At the PBEsol level, Ge5SiN8 (I-4) (-4.5% biaxial strain in the (100) plane) shows an energy relative to the unstrained cell of 32.93 meV/atom and a mean in-plane stress, positive in tension of -9.797 GPa. According to optB88-vdW, ordered In0.75Al0.25N (Pm, No. 6) (ε_biax = +0.75% in the (100) plane) has a mean electron mass of 0.07 electron masses. At the PBE level, CsAlSTe (Pmm2) shows an energy of formation of -0.82 eV per atom. According to SevenNet-l3i5+D3(BJ) (machine-learned potential), ordered YGa0.5Al0.5O3 (Cm, No. 8) (remark: without LO-TO splitting) has a top optical phonon of 750 cm⁻¹. According to PBEsol, InGa2P3 (I-4m2, No. 119) (+2.25% shear deformation between [100] and [001]) has a mean distance to the nearest neighbour of 2.387 Å, a shortest distance from Ga to its first shell of neighbours of 2.358 Å and a longest distance from Ga to its first shell of neighbours of 2.387 Å. At the r2SCAN level, hP12-WB2 (ε_biax = -2.4% in the (10-10) plane) shows a calculated band gap of 0.00 eV. In experiments on unstrained WB2 (P63/mmc), the band gap is 0 eV (metallic, no gap). According to PBEsol, HfPtGe (P-62m) (at 2 GPa) has a density of states within about 0.2 eV of the Fermi level of 0.339 states/eV per atom. According to revPBE, Co3PdPt2 (P3m1) has a net moment of 1.08 μB per atom. According to vdW-DF-cx, ordered Na0.5Li0.5Ta0.5Nb0.5O3 (R3, No. 146) (ε_biax = -0.75% in the (0001) plane) has a mean electron mass of 1.09 electron masses. At the GLLB-SC level, ordered Mg0.25Cd0.5Hg0.25Se (Pmm2, No. 25) (uniaxial strain ∥ [010]: +3%, transverse dimensions constant) shows a mean electron mass of 0.11 electron masses. At the PBE level, rock-salt AlN shows a volume of 8.4 Å³ per atom. In experiments on AlN (P63mc), the volume is 10.43 Å³/atom (diffraction). At the PW91 level, Cs6OCl4 (R-3c) (+1% biaxial strain in the (0001) plane) shows a calculated band gap of 2.05 eV. At the rev-vdW-DF2 level, Al3B3N5P (P3m1, No. 156) shows a lattice constant a of 2.981 Å, a lattice constant c of 20.68 Å, a density of 2.236 g/cm³ and a mean distance to the nearest neighbour of 1.723 Å. According to PBE, ordered KTa0.5Nb0.5O3 (P4mm, No. 99) (ε_biax = +2% in the (001) plane) has a volume of 13.5 Å³ per atom. According to PBEsol, Hf3SnS8 (I-42m, No. 121) has a mean electron mass of 0.54 electron masses. At the LDA level, AsS (Fm-3m, No. 225) shows a volume of 18.0 Å³ per atom. When AsS (P21/c) is measured, the volume is 24.91 Å³/atom (293 K, diffraction). At the PBE level, CsCl-type LiAg (Pm-3m, No. 221) shows a volume of 16.2 Å³ per atom. In the lab, LiAg (Pm-3m) shows a volume of 15.90 Å³/atom (diffraction). At the LDA level, CuSe (Fm-3m, No. 225) shows a density of states within about 0.2 eV of the Fermi level of 0.501 states/eV per atom and a mean Fermi velocity of 8.490 10⁵ m/s. According to PBEsol, Hf7V (P-6m2, No. 187) (ε_biax = -2% in the (0001) plane) (remark: doubtful) has an energy relative to the unstrained cell of 10.06 meV/atom and a mean in-plane stress, positive in tension of -3.911 GPa. According to r2SCAN, PtCu5 (Cmmm, No. 65) (uniaxial strain ∥ [001]: +2%, transverse dimensions constant) has a mean distance to the nearest neighbour of 2.551 Å, a shortest distance from Pt to its first shell of neighbours of 2.609 Å and a longest distance from Pt to its first shell of neighbours of 2.630 Å. At the MACE-MPA-0 (machine-learned potential) level, face-centered cubic Hf shows an elastic Debye temperature of 180.4 K. Experiment gives Hf (P63/mmc) a Debye temperature of 252 K (compiled low-temperature limit). According to PBE, VC (P-6m2) (-2% biaxial strain in the (0001) plane) has a density of states within about 0.2 eV of the Fermi level of 0.835 states/eV per atom, a mean Fermi velocity of 2.708 10⁵ m/s, a spin polarisation near the Fermi level of -14.90 % and a largest spin moment on one atom of 0.404 μB. According to PBEsol, Y2Ga3N5 (Immm, No. 71) has an energy of formation of -0.73 eV per atom. At the RPBE level, ordered InP0.5Sb0.5 (P3m1, No. 156) (+1.5% uniaxial strain parallel to [0001]) shows a volume of 32.3 Å³ per atom. At the PET-OMAD-S+D3(BJ) (machine-learned potential) level, ScPS4 (I-4, No. 82) (remark: without LO-TO splitting) shows a top optical phonon of 548 cm⁻¹. According to r2SCAN, ScHf2TaO8 (I-4, No. 82) has an energy of formation of -3.65 eV per atom. At the PBE level, CaCdAsBr (Pmm2, No. 25) (at p = 1 GPa) shows a volume of 34.4 Å³ per atom. At the HSE06 level, a free-standing 2D crystal of GeGaSbTe4 shows a calculated band gap of 0.00 eV. According to HSE06@PBE, α-Hg2MoO4 has a calculated smallest direct gap of 2.688 eV. At the PBE level, SiGe (P-6m2) shows a lattice constant a of 3.952 Å, a lattice constant c of 13.06 Å, a density of 3.787 g/cm³, a mean distance to the nearest neighbour of 2.422 Å, a shortest distance from Si to its first shell of neighbours of 2.393 Å and a longest distance from Si to its first shell of neighbours of 2.442 Å. According to MACE-MPA-0 (machine-learned potential), TiNbCo4 (F-43m, No. 216) (ε_biax = +3.6% in the (111) plane) has an energy relative to the unstrained cell of 27.83 meV/atom and a mean in-plane stress, positive in tension of 9.363 GPa. According to PBEsol, PbSnSTe (R3m, No. 160) (ε_biax = -1.2% in the (0001) plane) has a volume of 27.9 Å³ per atom.